First-principles data

ordered Ge0.25Si0.75 (P3m1, no. 156) | PBEsol | lattice constant a: 3.864 Å | lattice constant c: 19.15 Å
orthorhombic CaCl2 (Pnnm, no. 58) | r²SCAN | lattice constant a: 6.240 Å | lattice constant b: 6.493 Å | lattice constant c: 4.157 Å | density: 2.188 g/cm³ | mean distance to the nearest neighbour: 2.745 Å | shortest distance between two atoms: 2.745 Å; vs experimental value: a = 6.261, b = 6.429, c = 4.167 Å (298 K, X-ray powder diffraction, on the paper's own axes), density = 2.15 g/cm³ (given as specific gravity)
ordered Mg0.4Cd0.6Te (Cm, no. 8), gallium dopant on a cadmium site (Ga_Cd) (site 2 of 3), 1 in 9 | PBEsol | lattice constant a: 7.947 Å | lattice constant b: 4.587 Å | lattice constant c: 18.78 Å | mean distance from the doped site to its 4 nearest neighbours: 2.762 Å | change in volume per atom: 0.017 %
ordered ZnIn0.5Ga1.5O4 (R-3m, no. 166) | PBE | lattice constant a: 6.046 Å | lattice constant c: 15.17 Å
LaGa2 (Cmmm, no. 65), under -2.4% of biaxial strain in the (11-20) plane | PBEsol | lattice constant a: 4.321 Å | lattice constant b: 7.262 Å | lattice constant c: 4.263 Å
In2Al4P3As3 (Cm, no. 8), silicon dopant on a phosphorus site (Si_P) (next to 1 Al and 3 In), 11.1% Si | r²SCAN | lattice constant a: 13.41 Å | lattice constant b: 4.025 Å | lattice constant c: 11.54 Å | mean distance from the doped site to its 4 nearest neighbours: 2.509 Å | change in volume per atom: 0.548 %
NbSiC2 (P3m1), Mo substituting for Nb (site 2 of 2), 1 in 8 | r²SCAN | lattice constant a: 3.194 Å | lattice constant c: 10.99 Å | mean distance from the doped site to its 4 nearest neighbours: 2.016 Å | change in volume per atom: -0.864 %
Fe2SbAsS2 (P-1, no. 2) | PBEsol | lattice constant a: 5.724 Å | lattice constant b: 5.827 Å | lattice constant c: 5.832 Å | density: 6.889 g/cm³ | mean distance to the nearest neighbour: 2.257 Å | shortest distance between two atoms: 2.162 Å
ordered In0.75Ga0.25S (P3m1, no. 156), aluminum dopant on an indium site (Al_In) (site 3 of 3), 1 in 12 | PBE+D3(BJ) | lattice constant a: 3.777 Å | lattice constant c: 16.02 Å | mean distance from the doped site to its 4 nearest neighbours: 2.399 Å | change in volume per atom: -1.268 %
Ag (R-3m) | PBEsol | lattice constant a: 2.870 Å | lattice constant c: 21.03 Å | density: 10.74 g/cm³ | mean distance to the nearest neighbour: 2.863 Å | shortest distance between two atoms: 2.863 Å; vs experimental value: Ag (Fm-3m): density = 10.49 g/cm³ (at STP)
NiPdGe2 (Pmn21) | PBE | lattice constant a: 3.524 Å | lattice constant b: 5.663 Å | lattice constant c: 6.097 Å | density: 8.472 g/cm³ | mean distance to the nearest neighbour: 2.437 Å | shortest distance between two atoms: 2.429 Å
CdHgTe2 (P-4m2), Se substituting for Te, 1 in 16 | r²SCAN | lattice constant a: 4.628 Å | lattice constant c: 6.531 Å | mean distance from the doped site to its 4 nearest neighbours: 2.707 Å | change in volume per atom: -1.163 %
Bi3TeSe2 (P3m1, no. 156), chlorine dopant on a selenium site (Cl_Se) (site 1 of 4), 25% Cl | rev-vdW-DF2 | lattice constant a: 4.405 Å | lattice constant c: 22.77 Å | mean distance from the doped site to its 3 nearest neighbours: 2.968 Å | change in volume per atom: 1.381 %
Ti3IrSi4 (Pm), Ge substituting for Si (site 2 of 4), 25% Ge | PBEsol | lattice constant a: 4.959 Å | lattice constant b: 3.787 Å | lattice constant c: 6.177 Å | mean distance from the doped site to its 9 nearest neighbours: 2.600 Å | change in volume per atom: 2.463 %
LaNi2P2 (I4/mmm, no. 139) | PBE | lattice constant a: 4.010 Å | lattice constant c: 9.682 Å | density: 6.790 g/cm³ | mean distance to the nearest neighbour: 2.470 Å | shortest distance between two atoms: 2.311 Å; vs experimental value: a = 4.014, c = 9.647 Å (room-temperature powder XRD)
SnSSe (P3m1, no. 156) | PBE+D3(BJ) | lattice constant a: 3.749 Å | lattice constant c: 17.83 Å